formula; symmetry; system; theory; remark; result; experimental value
AgZn2InS4; I-42m, tetragonal; -; AM05; -; formation energy -0.56 eV per atom; -
TaNb5Ru2; I4/mmm, tetragonal; -; hybrid DFT (HSE06); -; formation energy -0.30 eV per atom; -
CsLiZnTe2; I-4m2, tetragonal; -; PET-OMAD-S (machine-learned potential); -; "shear modulus (Hill average) 14.35 GPa; Young's modulus (Hill average) 35.15 GPa; elastic constant C11 47.04 GPa; elastic constant C12 7.42 GPa; elastic constant C13 13.09 GPa; elastic constant C33 31.78 GPa"; -
Sc3TiIn4; I4/mmm; -; DFT-PBEsol; -; lowest optical phonon at the zone centre (negative if imaginary) 77.08 cm⁻¹; -
rock-salt GaN; Fm-3m, cubic; -; DFT (LDA); without LO-TO splitting; highest zone-center phonon frequency 243 cm⁻¹; GaN (F-43m): highest zone-centre phonon 552 cm⁻¹
Co2FeAl; Fm-3m, cubic; ε = +1.5% along [111], all other strain components zero; SevenNet-0 (machine-learned potential); -; "energy relative to the unstrained cell 2.417 meV/atom; uniaxial stress, positive in tension 4.357 GPa"; -
CaZnGeH; P4/nmm, tetragonal; -; DFT-PBEsol; -; density of states within about 0.2 eV of the Fermi level 0.256 states/eV per atom; -
Sr3Ca3CoCu2Al3; Cm, monoclinic; P = 1 GPa; PET-OMat-S (machine-learned potential); without LO-TO splitting; highest zone-center phonon frequency 310 cm⁻¹; -